DFT results

Compound & Symmetry & Case & Theory & Remark & Result & expt. \\
\hline
BeZnO$_{2}$ & P3m1, #156 & -1.5% uniaxial strain along [1-100] & DFT (PBE) & - & avg. transverse strain ε$_{T}$ 0.432 % & - \\
MnFeTi$_{4}$O$_{8}$ & F$\bar{4}$3m, #216 & +2% biaxial strain in the (001) plane & PBE+U & doubtful: the cells may be in different spin or electronic states, so their differences needn't come from the stated change & net spin moment 0.49 Bohr magnetons per atom & - \\
GeTe & - & atomically thin sheet, +1% biaxial strain in its plane & HSE03 & - & theoretical direct gap E$_{g}$,dir 0.969 eV & - \\
WCoSi & Pnma, #62 & - & LAK & doubtful: the average over energy may be far from the value at the Fermi level itself, and can even change the other way & mean density of states in a window of roughly ±0.4 eV centred on E$_{F}$ 0.605 states/eV per atom & - \\
ordered AlAs$_{0.5}$Sb$_{0.5}$ & P$\bar{4}$m2, #115 & +1% biaxial strain in the (001) plane & SevenNet-l3i5 (machine-learned potential) & - & mean atomic volume 27.5 Å3/atom & - \\
Zr$_{6}$AlSiC$_{4}$ & P$\bar{6}$m2, #187 & on the lattice of Ti6AlSiC4 & DFT (PBE) & - & mean density of states in a window of roughly ±0.4 eV centred on E$_{F}$ 0.331 states/eV per atom & - \\
TiTaCu6 & Pmm2 & - & AM05 & - & mean density of states in a window of roughly ±0.2 eV centred on E$_{F}$ 0.479 states/eV per atom & - \\
BC8 C & - & -1.2% biaxial strain in the (110) plane & SCC-DFTB (tight binding) & - & mean atomic volume 5.5 Å3/atom & unstrained C (Fd-3m): volume = 5.67 Å³/atom (293 K, diffraction) \\
PtPdNi$_{2}$Ge$_{4}$ & Pm, #6 & - & DFT (PBEsol) & doubtful: it includes the strain energy of another functional's geometry & enthalpy of formation -0.41 eV atom⁻¹ & - \\
ordered CdSe$_{0.5}$Te$_{0.5}$ & P$\bar{4}$m2, #115 & - & MACE-MPA-0 (machine-learned potential) & - & enthalpy of formation -0.55 eV atom⁻¹ & - \\
Sc2In3AlN6 & Fmmm & +0.75% shear strain between [010] and [001] & DFT (PBE) & doubtful: the k-points may have missed a band edge, or a crossing of bands & orientationally averaged effective hole mass (harmonic average) 0.604 m_e & - \\
CSi$_{3}$O$_{8}$ & Cmmm, #65 & - & GW (G₀W₀@PBE) & - & theoretical direct gap E$_{g}$,dir 4.147 eV & - \\
BaPbTi$_{2}$O$_{6}$ & Pmm2, #25 & - & PBE+U & - & theoretical VBM–CBM gap 2.14 eV & - \\
ordered Hf$_{0.4}$Ti$_{0.6}$N & C2/m, #12 & +1.5% uniaxial strain along [001] & r2SCAN meta-GGA & - & distance from Hf to its farthest first-shell neighbor 2.269 Å; avg. transverse strain ε$_{T}$ -0.382 % & - \\
WTiAl$_{10}$ & P312, #149 & -3% uniaxial strain along [0001] & DFT (PBEsol) & - & mean atomic volume 15.3 Å3/atom & - \\
Au$_{2}$Br$_{3}$Cl$_{3}$Cs$_{2}$ & #42 & - & PBE+D3(BJ) & - & mean atomic volume 32.3 Å3/atom & - \\
VTiCN & R3m & +2% uniaxial strain along [1-100] & GFN1-xTB (tight binding) & - & elastic strain energy 3.546 meV/atom; applied uniaxial stress (σ > 0 for tension) 5.828 GPa & - \\
LiBiSCl$_{2}$ & Cmcm, #63 & - & r2SCAN+D3(BJ) & - & mass per unit volume 4.911 g cm⁻³; ⟨d$_{NN}$⟩ 2.537 Å; a-axis lattice constant 3.872 Å; cell length b 12.26 Å; c-axis length 9.084 Å; mean bond length between the Li site and its 2 nearest neighbours 2.406 Å & - \\
ordered InGa$_{0.5}$Al$_{0.5}$S$_{3}$ & P$\bar{6}$m2, #187 & - & MACE-MPA-0+D3(BJ) (machine-learned potential) & - & minimum optical phonon frequency ω$_{min}$ at the Γ point (imaginary modes negative) -76.69 cm-1 & - \\
Li$_{2}$SrSnS$_{4}$ & I$\bar{4}$2m, #121 & - & PBE+D3 & - & theoretical VBM–CBM gap 2.50 eV & band gap = 3.1 eV (tetragonal) \\
RhCo & P$\bar{6}$m2, #187 & +2% biaxial strain in the (0001) plane & DFT (PBEsol) & - & mean density of states in a window of roughly ±0.2 eV centred on E$_{F}$ 1.196 states/eV per atom; average Fermi velocity 3.346 10⁵ m/s; electron spin polarization in an energy window around E$_{F}$ -5.14 %; maximum atom-resolved spin moment 1.950 Bohr magnetons; elastic strain energy 15.01 meV/atom; mean in-plane normal stress in the tension-positive convention 9.301 GPa & - \\
perovskite GdScO$_{3}$ & - & +1% biaxial strain in the (001) plane & MACE-MPA-0+D3(BJ) (machine-learned potential) & - & mean atomic volume 12.6 Å3/atom & unstrained GdScO3 (Pnma): volume = 12.47 Å³/atom (diffraction) \\
InS & C2/m & - & PBE+D3(BJ) & - & shear modulus (VRH average) 20.45 GPa; E$_{VRH}$ 51.93 GPa; VRH Poisson's ratio 0.270 & - \\
NaMgAs & P4/nmm & -0.75% biaxial strain in the (001) plane & DFT (PBEsol) & without LO-TO splitting & maximum zone-center phonon frequency (no LO-TO splitting) 312 cm-1 & - \\